DFT results

GW (G0W0 from LDA) run on CdI2-type HfS2, +2.4% biaxial strain in the (0001) plane, other dimensions held finished: calculated VBM–CBM gap = 2.0 eV; vs expt.: unstrained HfS2 (P-3m1): band gap = 1.9 eV
HSEsol run on YGa2AlN4 in Pm finished: calculated VBM–CBM gap = 2.8 eV
PBEsol run on Sr2SnS4 in Ama2, -2% uniaxial strain along [100] finished: calculated VBM–CBM gap = 2.5 eV
WC run on CdZn3S3Se in Pm, +1.5% biaxial strain in the (001) plane finished: calculated VBM–CBM gap = 1.4 eV
PBEsol run on Si7C6Ge in R3m finished: calculated VBM–CBM gap = 0.0 eV
HSE06 run on CaMgSi in Pnma, +0.8% uniaxial strain along [001] (remark: doubtful: the step to a band edge, which was taken from another method's bands, may not hold here) finished: calculated VBM–CBM gap = 0.3 eV; vs expt.: unstrained CaMgSi (Pnma): band gap = 0.26 eV (photoemission)
PBEsol run on Al2Se3 in R-3c, on the lattice of Al2S3 finished: calculated VBM–CBM gap = 1.5 eV; vs expt.: unstrained Al2Se3 (wurtzite, P63mc): band gap = 3.1 eV (298 K)
PBE0 run on CdZn5S6 in P3m1 finished: calculated VBM–CBM gap = 3.4 eV
PBEsol run on Ca2Au2Pb in P4/mbm, +1% uniaxial strain along [110] finished: calculated VBM–CBM gap = 0.0 eV
r2SCAN run on LaB6 in Pm-3m, at 4 GPa finished: calculated VBM–CBM gap = 0.0 eV
HSE06@PBE run on ordered CdSe0.5Te0.5 in P-4m2 finished: calculated VBM–CBM gap = 1.2 eV
PBEsol run on SbAuPdSn in P3m1 finished: calculated VBM–CBM gap = 0.0 eV
optB88-vdW run on SnTe5 in Cmcm finished: calculated VBM–CBM gap = 0.0 eV
WC run on BaMnO3 in P6_3mc, -0.75% biaxial strain in the (0001) plane (remark: doubtful: so small a gap may close between the k-points) finished: calculated VBM–CBM gap = 0.0 eV
HSE06@PBE run on anti-K2NiF4-type Ca4Sb2O finished: calculated VBM–CBM gap = 1.8 eV
HSE06 run on Sn2PtTe6 in P-3m1 finished: calculated VBM–CBM gap = 0.0 eV